DFT results

Sr$_6$PbO$_8$ (Fm$\bar{3}$m, no. 225) by hybrid DFT (HSE06) → net spin moment 0.00 μ_B/atom
SrCaYBiO6 (P-1), neutral Bi vacancy, Bi-rich by DFT (r2SCAN) → formation energy 9.27 eV
AgAlO2 (Pna21) by r2SCANh → calculated energy band gap 2.13 eV [measured: band gap = 2.8 eV (powder)]
MnZrO$_3$ (R$\bar{3}$, no. 148) by r2SCAN+U → enthalpy of formation -3.05 eV per atom
Sr$_2$Mg$_{12}$Pt$_7$ (P$\bar{6}$, no. 174), (10$\bar{1}$0) face by DFT (r2SCAN) → surface energy 0.96 J/m²
Rb$_2$Cd$_5$As$_4$ (Cmcm, no. 63) by DFT (r2SCAN) → bulk elastic modulus 41 GPa
Ag$_2$HgGeSeS$_3$ (Pmn2$_1$, no. 31) by r2SCAN+rVV10 → mean atomic volume 23.4 Å³ per atom
LaRh3 (R-3m) by DFT (r2SCAN) → net spin moment 0.00 μ_B/atom
CsBiCdTe$_3$ (Cmcm, no. 63) by r2SCAN+rVV10 → bulk elastic modulus 21 GPa
BiBO$_3$ (P2$_1$/c, no. 14) by HSE06+D3 → calculated energy band gap 4.47 eV
MgZn$_3$Se$_4$ (P$\bar{4}$3m, no. 215) by r2SCAN, without spin-orbit coupling, over all directions → m$_e$* 0.16 m_e
Mn4Co11Ge5 (I4/m) by DFT (r2SCAN) → calculated energy band gap 0.00 eV
BaLaAuS$_3$ (Pnma, no. 62), neutral V$_{S}$ by DFT (r2SCAN) → change in net spin moment caused by a single vacancy 0.00 μ_B
Ta$_3$GaC$_2$ (P6$_3$/mmc, no. 194), (0001) face by the study of adsorption in HSE06 (starting from r2SCAN's structures) → H adsorption energy (HSE06) -1.51 eV, N adsorption energy (HSE06) -2.22 eV, HSE06 adsorption energy difference ΔE_H* − ΔE_N* 0.706 eV
NiPt$_4$ (I4/m, no. 87), (121) face by DFT (r2SCAN) → adsorption energy E$_{ads}$ of H at the r2SCAN level -0.55 eV, OOH adsorption energy (r2SCAN) 3.472 eV, E$_{ads}$(H) − E$_{ads}$(OOH) (r²SCAN) -4.02 eV
Mg$_6$TiO$_8$ (Fm$\bar{3}$m, no. 225) by DFT (r2SCAN) → ε$_∞$ (r2SCAN) 3.31
CeSb2 (Cmce) by r2SCAN+rVV10 → mean atomic volume 29.3 Å³ per atom
La$_2$I$_3$Cl$_3$ (Cm, no. 8) by hybrid DFT (HSE06) → calculated energy band gap 3.18 eV
SrSi$_2$O$_5$ (P$\bar{1}$, no. 2) by hybrid DFT (HSE06) → calculated direct band gap 6.87 eV
V$_2$Cu (Immm, no. 71), no spin by DFT (r2SCAN) → calculated energy band gap 0.00 eV
Y$_2$Bi$_2$O$_7$ (P2$_1$, no. 4), (101) face by DFT (r2SCAN) → surface energy 0.71 J/m²
Nd$_3$Co$_{13}$B$_2$ (P6/mmm, no. 191) by DFT (r2SCAN) → elongation of the equilibrium morphology 1.092, flatness of the minimum-surface-energy crystal shape 1, average surface energy γ$_{avg}$ of the Wulff particle 1.88 J/m², formation energy of a 5 nm nanoparticle 0.111 eV per atom, sphericity of the Wulff shape 0.97
Sc$_4$GaS$_3$ (I4/mmm, no. 139) by r2SCAN+rVV10 → enthalpy of formation -1.78 eV per atom
tetragonal WSi$_2$, (001) face by DFT (PBEsol) → surface energy 2.82 J/m²
BaSrLa$_4$O$_8$ (Pmc2$_1$, no. 26) by DFT (r2SCAN) → shear modulus 42 GPa, elastic modulus (E) 106 GPa
AlN, neutral V$_{N}$ by r2SCAN with the RPA's correction → RPA-corrected nitrogen vacancy formation energy 6.69 eV
Pd$_2$Cu$_3$ (R$\bar{3}$m, no. 166) by DFT (r2SCAN) → mean atomic volume 13.0 Å³ per atom
Y$_3$Ni$_{13}$B$_2$ (P6/mmm, no. 191) by DFT (r2SCAN) → mean atomic volume 12.5 Å³ per atom
Ba$_2$Y$_2$O$_5$ (Pbam, no. 55) by DFT (r2SCAN) → calculated energy band gap 3.30 eV
Zn$_2$TaN$_3$ (Cmc2$_1$, no. 36) by r2SCAN+rVV10, averaged at 300 K → ⟨m$_h$*⟩ 1.76 m_e
Mg$_2$CdZnSe$_4$ (I$\bar{4}$2m, no. 121) by hybrid DFT (HSE06) → calculated direct band gap 2.65 eV, calculated electronic band gap E$_g$ with SOC included 2.51 eV, calculated density 4.31 g/cm3, energy above the convex hull of competing phases 9 meV per atom
Tl$_3$PO$_4$ (P6$_3$, no. 173) by hybrid DFT (HSE06) → enthalpy of formation -1.57 eV per atom